Compound; Symmetry; Case; Functional; Remark; Result; observed
BaSrZrTiO₆; Pmmm, orthorhombic; -; DFT (PBEsol); -; formation energy -3.28 eV per atom; -
orthorhombic BaF₂; Pnma, orthorhombic; -; DFT (PBEsol); doubtful: it includes the strain energy of another functional's geometry; formation energy -4.03 eV per atom; BaF2 (Fm-3m): formation enthalpy -1207.1 kJ/mol (298 K)
NaO3; I4/mcm; -; SevenNet-l3i5 (machine-learned potential); -; atomic volume 12.8 Å³ per atom; NaO3 (Imm2): volume 13.33 Å³/atom (diffraction)
karrooite (MgTi₂O₅); Cmcm, orthorhombic; (001) surface plane, 5.0 Å thick layer; DFT (PBEsol); -; ionisation energy 6.00 eV; -